First-principles data

According to r2SCAN+D3(BJ), HfNAt in Pmmn, No. 59 has a volume of 25 Å³ per atom.
At the r²SCAN level, CaIn2Sb in P4/mmm (at 4.5 GPa) shows a volume of 25 Å³ per atom.
At the HSE06 level, Ti3Cr2N4 (titanium chromium nitride) in C2/m, No. 12 (under 4 GPa pressure) shows a volume of 9 Å³ per atom.
According to HSE06, AgAsSeS in R3m has a volume of 20 Å³ per atom.
At the GGA-PBEsol level, Bi3In3Se7S in R3m, No. 160 (biaxial ε_∥ = +0.75%, (11-20) plane) shows a volume of 30 Å³ per atom.
At the HSE06 level, CeFeSi2 (cerium iron silicide) in Cmcm, No. 63 shows a volume of 16 Å³ per atom.
At the r2SCAN+rVV10 level, double perovskite ZnUBa2O6 (biaxial ε_∥ = +1.5%, (001) plane) shows a volume of 15 Å³ per atom.
At the WC level, intermetallic PtZn7Ag in Fmm2, No. 42 shows a volume of 14 Å³ per atom.
According to r²SCAN, Y8P4TeSe3 in Imm2, No. 44 (under 0.5 GPa pressure) has a volume of 24 Å³ per atom.
According to r²SCAN, intermetallic CoAg7 in Fm-3m, No. 225 (remark: not the ground state) has a volume of 17 Å³ per atom.
According to HISS, NaTaSe3 (sodium tantalum selenide) in Pnma, No. 62 (under 3 GPa pressure) has a volume of 24 Å³ per atom.
According to MACE-MPA-0 (machine-learned potential), SrMg2P2 (strontium magnesium phosphide) in I4/mmm, No. 139 has a volume of 23 Å³ per atom.
At the GGA-PBEsol level, Ir2Ni in Fmmm shows a volume of 13 Å³ per atom.
At the r²SCAN level, ordered Sn0.25Si0.75S2 in C2, No. 5 shows a volume of 24 Å³ per atom.
According to r2SCAN0, Ga3AuAs2Se2 in P-4m2, No. 115 has a volume of 23 Å³ per atom.
At the GGA-PBEsol level, Cu2SO3 in P21/c, No. 14 shows a volume of 11 Å³ per atom.
According to BLYP, CsIO3 in R3m, No. 160 has a volume of 23 Å³ per atom. In the lab, it shows a volume of 20.37 Å³/atom (296 K, diffraction).
At the r²SCAN level, Hf5VC6 (hafnium vanadium carbide) in C2/m, No. 12 shows a volume of 12 Å³ per atom.
According to HSE06, A15 SnNb3 (biaxial ε_∥ = -1%, (110) plane) has a volume of 18 Å³ per atom. As measured, unstrained SnNb3 (Pm-3n) has a volume of 18.33 Å³/atom (diffraction).
According to r²SCAN, Sc5PSe4 in I4/m, No. 87 (under 4 GPa pressure) has a volume of 19 Å³ per atom.
According to LDA, intermetallic Ti3NbCu2 in P4/mmm, No. 123 has a volume of 14 Å³ per atom.
According to GGA-PBEsol, intermetallic Ca2Sn in Pnma, No. 62 (remark: doubtful: it relaxed to a cell whose proportions differ from the given one's by over 8%) has a volume of 30 Å³ per atom.
At the GGA-PBEsol level, Cr3As (chromium arsenide) in Pm-3n, No. 223 shows a volume of 12 Å³ per atom.
According to r2SCAN-L, intermetallic Cd4Pd2GaAl in P-6m2, No. 187 (biaxial ε_∥ = -1.2%, (0001) plane) has a volume of 19 Å³ per atom.